At the PBEsol level, Pt3IrGeSi3 [Pm, #6] (under an applied pressure of 16 GPa) shows an atomic volume of 14.0 Å3/atom.
According to PBE+D3(BJ), ordered W0.25Mo0.75SSe [Pm, #6] ((001)-plane biaxial strain: -2%) has an atomic volume of 18.0 Å3/atom.
At the GFN1-xTB (tight binding) level, rock-salt TiC [Fm-3m] shows an atomic volume of 9.8 Å3/atom. In experiments on it, the volume is 10.13 Å³/atom (diffraction).
At the PBEsol level, Al2PSb [P3m1] shows an atomic volume of 24.6 Å3/atom.
According to r2SCAN, TaNbC2 [P-6m2] has an atomic volume of 13.1 Å3/atom.
At the MACE-MPA-0 (machine-learned potential) level, NbZrO4 [P4/mmm, #123] ([110] axis strained uniaxially by +3.6%) shows an atomic volume of 11.2 Å3/atom.
At the MS2 level, GaInSb2 [P3m1] shows an atomic volume of 31.3 Å3/atom.
According to PET-OMAD-S (machine-learned potential), ordered InP0.5As0.5 [P-4m2, #115] ((001)-plane biaxial strain: -1%) has an atomic volume of 26.6 Å3/atom.
According to PBE, B2 AlRu [Pm-3m] has an atomic volume of 13.5 Å3/atom. Measurements on AlRu (Pm-3m) find a volume of 13.39 Å³/atom (diffraction).
According to LDA, ordered Ge0.75Sn0.25 [P3m1, #156] has an atomic volume of 24.9 Å3/atom.
At the r2SCAN level, InP [I4/mcm] shows an atomic volume of 21.0 Å3/atom. In experiments on InP (F-43m), the volume is 25.27 Å³/atom (diffraction).
At the PET-OMat-S (machine-learned potential) level, PtNiCu3 [R3m] shows an atomic volume of 12.6 Å3/atom.
According to PBEsol, Zn2AgBiO4 [Pmc21] (+4.5% biaxial strain in the (001) plane) has an atomic volume of 14.3 Å3/atom.
According to PBEsol, GeSiCSn [R3m] (+2% uniaxial strain along [0001]) has an atomic volume of 18.6 Å3/atom.
At the PET-OMat-S (machine-learned potential) level, SbNbO4 [Cmmm, #65] (under an applied pressure of 12 GPa) shows an atomic volume of 12.8 Å3/atom. Measurements on SbNbO4 (Pna21) at ambient pressure find a volume of 13.47 Å³/atom (diffraction).
At the PBEsol level, ordered Ga0.5Al0.5N [Pmn21, #31] ((100)-plane biaxial strain: +3%) shows an atomic volume of 11.4 Å3/atom.
At the MACE-MPA-0 (machine-learned potential) level, Cd2Bi [P6/mmm, #191] (remark: doubtful: it relaxed to a cell whose proportions differ from the given one's by over 8%) shows an atomic volume of 26.9 Å3/atom.
At the PBEsol level, Ta2Nb3As5 [C2/m] (at 9 GPa) shows an atomic volume of 17.1 Å3/atom.
At the EAM (force field) level, Fe2Co3Pd3 [P4mm, #99] shows an atomic volume of 12.7 Å3/atom.
At the MACE-MPA-0 (machine-learned potential) level, SrAl2TiO6 [I-42m, #121] shows an atomic volume of 10.3 Å3/atom.
According to PET-OMAD-S (machine-learned potential), VPt2Si3 [Pmc21] (+1.2% biaxial strain in the (001) plane) has an atomic volume of 14.3 Å3/atom.
At the PET-OMat-S (machine-learned potential) level, MnNiP [P-62m, #189] shows an atomic volume of 11.3 Å3/atom.
According to PET-OMat-S (machine-learned potential), ordered NiGe0.25Si0.75 [R3, #146] ((0001)-plane biaxial strain: -2%) has an atomic volume of 11.7 Å3/atom.
At the rigid-ion Morse (force field) level, GeSi2O6 [C2] (-2.4% uniaxial strain along [100]) shows an atomic volume of 13.5 Å3/atom.
At the PET-MAD-S 1.6 (machine-learned potential) level, cubic perovskite KSnI3 [Pm-3m, #221] shows an atomic volume of 47.4 Å3/atom.
At the GFN1-xTB (tight binding) level, NbMoS2Se2 [P-6m2] (remark: doubtful: it relaxed to a cell whose proportions differ from the given one's by over 8%) shows an atomic volume of 17.6 Å3/atom.
According to TPSS, cubic K2SnCl6 [Fm-3m] has an atomic volume of 30.6 Å3/atom. In experiments on it, the volume is 27.64 Å³/atom (diffraction).
According to LDA, ordered Sn1.5Ge0.5C [P3m1, #156] has an atomic volume of 19.3 Å3/atom.
According to PET-OMat-S+D3(BJ) (machine-learned potential), AlGa3B4N4P4 [P-6m2] (+3% biaxial strain in the (0001) plane) has an atomic volume of 15.4 Å3/atom.
According to PBE+U, Rb3MnGe2O7 [C2/c, #15] has an atomic volume of 19.4 Å3/atom.
According to PBE+D3(BJ), B2NAs [Cmm2, #35] has an atomic volume of 13.7 Å3/atom.
According to PBE, ZrTi2TaVN5 [Imm2] (-4.5% uniaxial strain along [001]) has an atomic volume of 10.1 Å3/atom.